C₂₄H₂₀N₂O₁₀Pb₂ (P1̄) by r2SCAN+rVV10 → K0 18 GPa
Pd₂Pt₅Cu (I4/mmm) by r²SCAN → K0 236 GPa
Heusler-type trimanganese silicide by r²SCAN → K0 194 GPa
SrZrAs₂ (P6₃/mmc) by r2SCAN+rVV10 → K0 74 GPa
CaPtV2O8 (P-3m1) by r²SCAN → K0 93 GPa
HfZr₃C₂Se₂ (P3m1) by r²SCAN → K0 161 GPa
Zn₂Sn₂Sb₃As (C2) by r2SCAN+rVV10 → K0 53 GPa
Mg2InWO6 (P1) by r2SCAN+U → K0 168 GPa
CaRe₃(OH)₃S₄·3H₂O (P3̄) by r2SCAN+rVV10 → K0 43 GPa
Sc₆AgTe₂ (Pnma) by r²SCAN → K0 71 GPa
Ca₂Ni₇GaP₃ (I4̄m2) by r²SCAN → K0 141 GPa
Ti₅Ir (Cmmm) by r²SCAN → K0 137 GPa
LaVF₅ (C2/c) by r2SCAN+U → K0 81 GPa
Ta₄ZnB (P4/mcc) by r²SCAN → K0 215 GPa
Ba6Sr2Au (Fm-3m) by r²SCAN → K0 10 GPa
Ta₆WFe₅ (Cmmm) by r²SCAN → K0 204 GPa
Gd2HfS5 (Pnma) by r²SCAN → K0 89 GPa
LaAu2Al4Si (P4/nmm) by r²SCAN → K0 109 GPa
dinickel germanide (Pmmn) by r²SCAN → K0 178 GPa
NbBSe (R3̄m) by r2SCAN+rVV10 → K0 77 GPa
Rh₂PtSn₄ (R3̄m) by r²SCAN → K0 131 GPa
TaNbFe₂ (Fm3̄m) by r²SCAN → K0 193 GPa
ScPdCuSi₂ (I4̄m2) by r²SCAN → K0 141 GPa
La2MgPtO6 (R-3) by r²SCAN → K0 163 GPa
La₅AlSi₂O₁₃ (Pm) by r²SCAN → K0 129 GPa
copper antimony disulfide (C2/c) by r²SCAN → K0 32 GPa [lab value: CuSbS2 (Pnma): bulk modulus 49 GPa (single crystal, synchrotron single-crystal XRD in neon)]
Ta₄NbRu (Cmmm) by r²SCAN → K0 223 GPa
La₂CrB₁₀ (Pbam) by r²SCAN → K0 176 GPa
Nb₃Cu₂ (I4/mmm) by r²SCAN → K0 172 GPa
NiAuGa4 (P4/mmm) by r²SCAN → K0 108 GPa
YBi₂InO₆ (P2₁/c) by r²SCAN → K0 135 GPa
Nb₃V(PO₄)₆ (P1) by r2SCAN+U → K0 72 GPa